Simulation summary

crystal  space group  case  theory  atomic volume [Å^3/atom]  experiment
La₂Ni₄InSi₃  P4̄m2  -4.5% uniaxial strain parallel to [100]  GGA-PBEsol  16.4  -
Cs₂MnF₄  I4/mmm  -  GGA-PBEsol  19.3  -
C7H3ClN2O2  P-1  -1.6% uniaxial strain along [010]  HSE06+D3  12.6  unstrained C7H3ClN2O2 (P-1): volume 12.91 Å³/atom (294 K, diffraction)
Mg2LaTaO6  R-3  +2% uniaxial strain along [11-20]  GGA-PBEsol  12.9  -
CoPdPt₆Ge₄  Pm  -  GGA-PBEsol  14.7  -
MgPdAu₆  I4/mmm  (001) in-plane biaxial strain of -1.6%  PET-OMat-S (machine-learned potential)  17.3  -
TiCo₂IrSi₅  P3m1  -  GGA-PBEsol  13.9  -
Ga4Al4Sb5As3  P3m1  -1.5% biaxial strain in the (11-20) plane  r²SCAN  26.2  -
Ti3HfC3  Cmcm  -  GGA-PBEsol  11.8  -
WTiSi₂  Pmn2₁  (010) in-plane biaxial strain of -1.2%  LDA  13.8  -
ZnN6  C2  -  PET-MAD-S 1.6+D3(BJ) (machine-learned potential)  13.9  -
chalcopyrite ZnGeAs₂  I4̄2d  P = 2 GPa  GGA-PBEsol  21.8  ZnGeAs2 (I-42d) at ambient pressure: volume 22.40 Å³/atom (diffraction)
ZnGa₂Se₄  Fd3̄m  -3% uniaxial strain parallel to [110]  PET-OMat-S (machine-learned potential)  22.5  -
ZnBr₂  P3̄m1  -  rev-vdW-DF2  25.3  ZnBr2 (I41/acd): volume 29.42 Å³/atom (diffraction)
SnSi4O9  C2  at 4.5 GPa  r2SCAN+rVV10  10.7  -
CdMgZn3O5  P1  -1.2% uniaxial strain along [010]  r²SCAN  12.6  -
CoFeBi2O8  Cmmm  -  GGA-PBEsol  11.7  -
Pd₄Co₄Si₃Ge  Pm  -  PET-OMat-S (machine-learned potential)  12.8  -
Sc₃CoGa  P6₃/mmc  -  GGA-PBEsol  19.1  -
Ba₂ScAl₃O₈  P3  -  r²SCAN  15.8  -
CrF₆  R3̄  P = 2 GPa  LDA+U  10.3  -
Ag₄Ge₂S₄TeSe  Cm  (001) in-plane biaxial strain of +1%  PET-MAD-S 1.6 (machine-learned potential)  24.7  -
CaZn₂S₃  C2/m  -  WC  18.0  -
Li2O  P42/mnm  -  GGA-PBEsol  9.4  Li2O (Fm-3m): volume 8.26 Å³/atom (diffraction)